* RbKGaF5 [Pmmm]: r²SCAN enthalpy of formation -3.05 eV/atom
* HfZrAuCu [Cmm2]: SevenNet-0 (machine-learned potential) V/N 18.4 Å3/atom
* ordered K2Si0.5Ge0.5P2 [I222], [001] axis strained uniaxially by -1%: r²SCAN cell parameter a 6.217 Å, b 6.900 Å, cell parameter along the c axis 12.88 Å, ρ 2.289 g/cm3, average distance from each atom to its closest neighbor 2.697 Å, shortest Ge–X distance (X in the first shell) 2.346 Å
* CsSbBr6 [R-3]: HISS calculated energy gap 2.70 eV
* TiNb2Al9 [Fmmm]: r2SCAN+SOC V/N 15.7 Å3/atom
* Rb2YSbTe4 [P2/m]: HLE17 calculated energy gap 1.56 eV
* rutile SnO2 [P42/mnm], (100) in-plane biaxial strain of -3.6%: r2SCAN+SOC energy relative to the unstrained structure 28.52 meV per atom, avg. in-plane stress (+ = tension) -10.51 GPa
* lonsdaleite Si, (0001) in-plane biaxial strain of +0.75%: LDA calculated direct band gap 0.869 eV [measured: unstrained Si (Fd-3m): smallest direct gap 3.5 eV (approximate value)]
* NbW3 [Immm], under 2 GPa: rev-vdW-DF2 V/N 16.2 Å3/atom
* LiAgGa2S4 [I-42m]: SevenNet-l3i5 (machine-learned potential) (remark: without LO-TO splitting) highest phonon wavenumber at q = 0 (without LO–TO splitting) 388 1/cm
* In2AlGa3P6 [P1]: PBEsol enthalpy of formation -0.36 eV/atom
* ScPdSi [P63/mmc], with the lattice vectors of LaPdSi: N12 calculated energy gap 0.00 eV [measured: unstrained ScPdSi (Pnma): band gap 0 eV (a metal, no gap)]
* WRuCoIr [Pmmm]: r²SCAN enthalpy of formation -0.09 eV/atom
* CsAuHgTe2 [Cmme]: mTASK hole eff. mass (directional harmonic avg.) 0.648 m_0
* ordered Ba0.5Ca0.5PtO3 [Amm2]: SevenNet-l3i5 (machine-learned potential) bulk modulus B_0 131 GPa
* Ba2RuAlO6 [Fm-3m], [110], [001] shear strain component = +1.5%: SevenNet-l3i5 (machine-learned potential) (remark: not the ground state) energy relative to the unstrained structure 0.956 meV per atom, shear component of the stress tensor 1.597 GPa